Calculated properties

Q: What does PBE give for Be3Al2Si6O18 beryl?
A: The ε_s is 6.
Experimentally, Be3Al2Si6O18 (P6/mcc) has a static permittivity of 6.31 (beryl, at about 100 Hz, electrostatic force method).

Q: What does r²SCAN0 give for tetragonal potassium azide?
A: The ε_s is 5.
In experiments on it, the static permittivity is 6.9.

Q: What does BLYP give for tetragonal spinel lithium zinc niobate?
A: The ε_s is 21.
When it is measured, the static permittivity is 15.6 (powder, microwave dielectric measurement).

Q: What does B3LYP give for alpha-GeSe (Pnma) (remark: it relaxed far from the starting structure)?
A: The ε_s is 10.

Q: What does r²SCAN+D3 give for orthorhombic indium(I) bromide (Cmcm)?
A: The ε_s is 49.
Experimentally, it has a static permittivity of 34.7.

Q: What does PBEsol give for rock-salt RbBr (Fm-3m)?
A: The ε_s is 5.
Experimentally, it has a static permittivity of 4.83 (300 K).

Task: estimate the r²SCAN+D3, with HSE06's ε∞ result for Sm-211 (BaSm2CuO5).
Answer: ε_s 18
Measurements on it find a static permittivity of 16.5 (ceramic, microwave frequency).